First-principles data

Calculations on wurtzite MgO (-1% (10$\bar{1}$0) biaxial strain) with PBE yield a static ε$_r$ of 6. Measurements on unstrained MgO (periclase, Fm-3m) find a static permittivity of 9.65 (at 1 MHz).
Calculations on Ca2SnTiO6 (space group P4/mmm) with rigid-ion Morse (force field) yield a lowest optical-branch frequency at the BZ center (negative for an imaginary mode) of 72.55 cm⁻¹.
With GLLB-SC, we obtain for MoSSe (space group P-6m2) (+1% biaxial strain in the (0001) plane) a computed band-gap energy of 0.7 eV. When MoSSe (P3m1) is measured, the band gap is 1.96 eV (film, 1 layer, 13 K, scanning tunnelling spectroscopy).
Calculations on Fe2Co2Pd (space group I4mm) (+1.5% biaxial strain in the (100) plane) with LDA yield a DOS near E$_F$ (about ±0.2 eV) of 0.850 states/eV per atom, a degree of spin polarisation around E$_F$ of -34.55 %, a largest local spin magnetic moment μ$_{spin}$ of 2.649 Bohr magnetons, a strain energy of 5.069 meV per atom and a mean in-plane stress σ$_∥$ (positive = tensile) of 4.792 GPa.
With rVV10, we obtain for a sheet of MoSnS4 a DOS near E$_F$ (about ±0.2 eV) of 0.387 states/eV per atom.
With PBE, we obtain for ZnSe (space group P63mc) (on the lattice of ZnS) a static ε$_r$ of 9. As measured, unstrained ZnSe (F-43m) has a static permittivity of 9.2 (300 K).
Calculations on C$_2$GeSi$_3$ (space group P3m1) with PBE (remark: doubtful) yield a DOS near E$_F$ (about ±0.4 eV) of 0.156 states/eV per atom.
Calculations on CN$_4$Si$_2$ (space group Aea2) (+3.6% biaxial strain parallel to (001), zero out-of-plane strain) with PBE+D3(BJ) yield a harmonic average of the effective mass of holes over crystal directions of 1.721 mₑ.